α-CsCl (space group Pm-3m), at 2 GPa by DFT-LDA → εs 7; vs experimental value: CsCl (Pm-3m) at ambient pressure: static permittivity 7.2 (infrared reflectivity oscillator fit)
Au₂Sb (space group P4/nmm, no. 129), on the lattice of Cu2Sb by vdW-DF2 → mean density of states in a window of roughly ±0.2 eV centred on EF 0.348 states/eV per atom
MoHfSe₄ (space group P3̄m1, no. 164) by PBE+D3(BJ) → mean density of states in a window of roughly ±0.4 eV centred on EF 0.191 states/eV per atom
zinc-blende aluminium arsenide (space group F4̄3m, no. 216), +0.8% biaxial strain in the (110) plane by RPBE → calculated lowest direct band-gap energy E_dir 1.614 eV; vs experimental value: unstrained AlAs (zincblende, F-43m): smallest direct gap 3.0 eV
HfMg₄Sr (space group P6̄m2, no. 187) by DFT-LDA → formation energy 0.2 eV atom⁻¹
SnVSe₄ (space group P3̄m1, no. 164) by PBE+D3(BJ) → magnetic moment per atom 0.2 μB/atom
CuPt-ordered In2AsSb (space group R3m) by r2SCAN meta-GGA → cell volume per atom 32 Å3/atom
aluminum orthotantalate (space group C2/m, no. 12), -1.2% biaxial strain in the (001) plane by DFT (PBE) → orientationally averaged effective hole mass (harmonic average) 2.738 m₀, E(ε) − E(0) 4.155 meV atom⁻¹, mean in-plane stress (negative in compression) -4.737 GPa
Ga₂AgHf (space group P4/mmm, no. 123), +3% biaxial strain in the (001) plane, other dimensions held by r2SCAN meta-GGA (remark: doubtful) → E(ε) − E(0) 23.58 meV atom⁻¹
Mo₃Hf₃C₄Si₂ (space group P3̄m1, no. 164), on the lattice of Ti3Mo3C4Si2 by revPBE → calculated band-gap energy 0.0 eV
gallium monotelluride, nanosheet by HSEsol → calculated lowest direct band-gap energy E_dir 2.483 eV
wurtzite InAs (space group P63mc) by DFT (PBE) → lowest ω_opt(Γ) (< 0 if imaginary) 39.93 cm^-1
magnesium telluride (space group Fm3̄m, no. 225) by MACE-MPA-0+D3(BJ) (machine-learned potential) → VRH shear modulus G 26.87 GPa, VRH Young's modulus 67.62 GPa, polycrystalline Poisson's ratio ν (Hill average) 0.258, longitudinal wave speed cL in a polycrystal 4.073 km s⁻¹, S-wave velocity of the polycrystalline material 2.326 km s⁻¹, elastic-constant Debye temperature TD 261.8 K
ordered AlP₀.₅As₀.₅ (space group R3m, no. 160) by r2SCAN meta-GGA (remark: doubtful: it includes the strain energy of another functional's geometry) → formation energy -0.7 eV atom⁻¹
Sc2O3 (space group R-3c), -2% uniaxial strain along [1-100] by r2SCAN meta-GGA (remark: without LO-TO splitting) → highest optical phonon frequency at Γ 657 cm^-1; vs experimental value: unstrained Sc2O3 (Ia-3): highest zone-centre phonon 669 cm⁻¹ (powder, Raman)
w-boron nitride (space group P6₃mc, no. 186), +2% biaxial strain in the (11-20) plane by PBEsol+D3(BJ) → cell volume per atom 6 Å3/atom; vs experimental value: unstrained BN (F-43m): volume 5.91 Å³/atom (diffraction)
alpha-Si3N4 (space group P31c), -1% uniaxial strain along [0001] by PET-MAD-S 1.6 (machine-learned potential) → E(ε) − E(0) 1.314 meV atom⁻¹, uniaxial stress (+ tensile, − compressive) -4.024 GPa
Sn5SbAs6 (space group Cm) by vdW-DF-cx → mean density of states in a window of roughly ±0.4 eV centred on EF 0.397 states/eV per atom
NbGaC₂ (space group P6₃mc, no. 186), -1.5% biaxial strain in the (11-20) plane by DFT (PBEsol) → calculated lowest direct band-gap energy E_dir 0.505 eV
kyanite (Al₂SiO₅), +3% uniaxial strain along [001] by rigid-ion Morse (force field) → E(ε) − E(0) 6.443 meV atom⁻¹, uniaxial stress (+ tensile, − compressive) 7.420 GPa
chalcopyrite silver thioaluminate by PBE0 → calculated lowest direct band-gap energy E_dir 3.542 eV; vs experimental value: band gap 3.13 eV (chalcopyrite)
TiSiS2 (space group Pmm2) by rev-vdW-DF2 → formation energy -0.8 eV atom⁻¹
ordered WSe₁.₅Te₀.₅ (space group C2/m, no. 12) by DFT-LDA (remark: doubtful: it includes the strain energy of another functional's geometry) → formation energy -0.4 eV atom⁻¹
B2 AlPd, at 20 GPa by revPBE → mean density of states in a window of roughly ±0.2 eV centred on EF 0.302 states/eV per atom, avg. Fermi velocity vF 10.10 10⁵ m/s
chalcopyrite silver selenogallate (space group I4̄2d, no. 122), -1.6% uniaxial strain along [100] by DFT (PBEsol) → E(ε) − E(0) 0.707 meV atom⁻¹, uniaxial stress (+ tensile, − compressive) -0.530 GPa
15R-ZnS (space group R3m), -3.6% uniaxial strain along [11-20], other dimensions held by DFT (PBEsol) → electron band mass 0.18 m₀; vs experimental value: unstrained ZnS (phase not stated): electron mass 0.28 m_e (300 K)
ordered Ba₀.₅Ca₀.₅TiO₃ (space group Imm2, no. 44), -1% biaxial strain in the (001) plane by MACE-MPA-0+D3(BJ) (machine-learned potential) → cell volume per atom 12 Å3/atom
CoNbSe4 (space group P-6m2), -1% biaxial strain in the (0001) plane by rev-vdW-DF2 → cell volume per atom 19 Å3/atom
beta-cobalt metal by DFT-LDA (remark: doubtful) → bulk elastic modulus 262 GPa; vs experimental value: bulk modulus 187 GPa (fcc)
ordered Hf₁.₅Zr₁.₅C₂ (space group P3m1, no. 156) by r2SCAN meta-GGA → cell volume per atom 15 Å3/atom
MoNbO₅ (space group Amm2, no. 38) by r2SCAN meta-GGA → calculated band-gap energy 0.0 eV
Ni3Ga4 (space group C2/m) by DFT (PBE) → cell volume per atom 15 Å3/atom; vs experimental value: Ni3Ga4 (Ia-3d): volume 13.27 Å³/atom (diffraction)